DFT results

At the r2SCAN level, Si substituting for Ga in ZrCu2Ga [Fm-3m] (1 in 8) shows a N(E) within ~0.4 eV of EF of 0.291 states/eV per atom.
At the HSE06 level, a (112̄0)-oriented surface of Ba₂AuP [#160] (t_film = 9.1 Å) shows a calculated band gap Eg of 0.99 eV.
According to PBEsol, Mn₂Fe₁₀CoNi [#38] (remark: doubtful) has a calculated band gap Eg of 0.00 eV.
At the HSE06 level, tungsten triselenide [#63] (remark: doubtful: it includes the strain energy of another functional's geometry) shows an E_f of 0.09 eV per atom.
According to PBEsol, a (100)-oriented surface of V₈Mo [#139] (t_film = 13.4 Å) has an E_vac − EF of 3.86 eV.
At the LDA level, In at the Ga position (next to 1 N) in Ga₃N₂P [#156] (on 1 of 12 sublattice sites) shows a N(E) within ~0.4 eV of EF of 0.086 states/eV per atom.
At the HSE06 level, Sn at the vanadium position in a sheet of VTe₄ (on 1 of 4 sublattice sites) (remark: doubtful: the moment doesn't fit the electron count, so bands are partly filled on this k-mesh) shows a calculated energy gap between occupied and unoccupied states of 0.000 eV, a total spin moment per cell of 2.144 μB and a highest spin moment of any atom of 2.257 μB.
According to PBEsol, TiTaNi2AlSi3 [Pmm2] has a polycrystalline transverse sound velocity of 3.462 km/s and a θD from the mean sound velocity of 484.7 K.
At the PBEsol level, CuZrP2 [P4/nmm] shows an E_f of -0.87 eV per atom.
At the HSE06 level, chalcopyrite silver thioaluminate shows a calculated band gap Eg of 3.20 eV. When it is measured, the band gap is 3.13 eV (single crystal, room-temperature gap).
According to r2SCAN+rVV10, the (11-20) surface of Tl2MnSnCl6 [R-3] (11.1 Å film) (remark: not the ground state; doubtful: the result may have an error that comes from the set-up or the analysis) has a highest spin moment of any atom of 4.503 μB.
According to optB86b-vdW, a 2D form of Hf₂TiSe₄Te₂ [#12] (1L) has an E_vac − EF of 5.19 eV.